Computed values

| Formula | Space group | Case | Theory | Remark | Highest Γ-point phonon frequency [cm^-1] | experimental value |
|---|---|---|---|---|---|---|
| SnGeSi4 | P3m1 | -1.5% uniaxial strain along [1-100] | DFT (LDA) | without LO-TO splitting | 478 | - |
| Al2YScO6 | #156 | - | MACE-MPA-0 (machine-learned potential) | without LO-TO splitting | 660 | - |
| In4P2AsSb | P-4m2 | - | MACE-MPA-0 (machine-learned potential) | without LO-TO splitting | 296 | - |
| ordered Si0.5Ge0.5 | #156 | biaxially strained by +2.4% in the (0001) plane | PET-OMAD-S (machine-learned potential) | without LO-TO splitting | 451 | Si0.5Ge0.5 (diamond-type random alloy, Fd-3m): highest zone-centre phonon = 490 cm⁻¹ (film, 300 K, Raman scattering) |
| TiPtSi | #62 | - | PET-MAD-S 1.6 (machine-learned potential) | without LO-TO splitting | 429 | - |
| ordered Sn1.5Ge1.5As4 | #146 | - | SevenNet-l3i5 (machine-learned potential) | without LO-TO splitting | 217 | - |
| Pd5AlI2 | - | sheet, +0.75% uniaxial strain in its plane, at right angles to a shortest lattice vector | MACE-MPA-0 (machine-learned potential) | without LO-TO splitting | 245 | - |
| Li2NbSe2 | #115 | constrained to the Li2CrSe2 lattice | SevenNet-0 (machine-learned potential) | without LO-TO splitting | 350 | - |
| NaAgIn2S4 | C2/m | - | PET-MAD-S 1.6+D3(BJ) (machine-learned potential) | without LO-TO splitting | 297 | - |
| NbTiO4 | #65 | - | DFT-PBE | without LO-TO splitting | 628 | - |
| Au4Ag | #12 | - | PET-OMAD-S (machine-learned potential) | without LO-TO splitting | 147 | - |
| ordered Ge0.25Si0.75 | #31 | biaxially strained by +1.5% in the (001) plane | MACE-MPA-0 (machine-learned potential) | without LO-TO splitting | 393 | Ge0.25Si0.75 (diamond-type random alloy, Fd-3m): highest zone-centre phonon = 502 cm⁻¹ (film, 300 K, Raman scattering) |
| Mg2CdHg3O6 | #146 | - | MACE-MPA-0 (machine-learned potential) | without LO-TO splitting | 510 | - |
| ordered GeTe0.25Se0.75 | #160 | 8 GPa | DFT-PBE | without LO-TO splitting | 171 | - |
| ordered Mg0.5Cd0.5S | #160 | biaxially strained by +2% in the (0001) plane | DFT-PBEsol | without LO-TO splitting | 329 | - |
| VCoSi | #216 | +3% [001] uniaxial strain | AM05 | without LO-TO splitting | 382 | - |
| NbN (niobium nitride) | #225 | 4.5 GPa | DFT-PBEsol | without LO-TO splitting | 425 | - |
| MgB2ZrO6 | R-3 | on the lattice of MgB2TiO6 | DFT-PBEsol | without LO-TO splitting | 1279 | - |
| TaNbGe | #156 | - | PET-OMAD-S (machine-learned potential) | without LO-TO splitting | 256 | - |
| SnSi5C6 | #156 | 6 GPa | GFN1-xTB (tight binding) | without LO-TO splitting | 916 | - |
| ZnGeN2 (zinc germanium nitride) | #160 | - | DFT-PBEsol | without LO-TO splitting | 782 | ZnGeN2 (Pna21): highest zone-centre phonon = 785.9 cm⁻¹ (single crystal, polarized micro-Raman) |
| L12 yttrium trialuminide | - | - | DFT-r2SCAN | without LO-TO splitting | 303 | - |
| IrAgCuAl9 | #99 | - | MACE-MPA-0 (machine-learned potential) | without LO-TO splitting | 317 | - |
| half-Heusler TiPtGe | F-43m | +2.4% uniaxial strain along [001] | PET-OMAD-S (machine-learned potential) | without LO-TO splitting | 245 | - |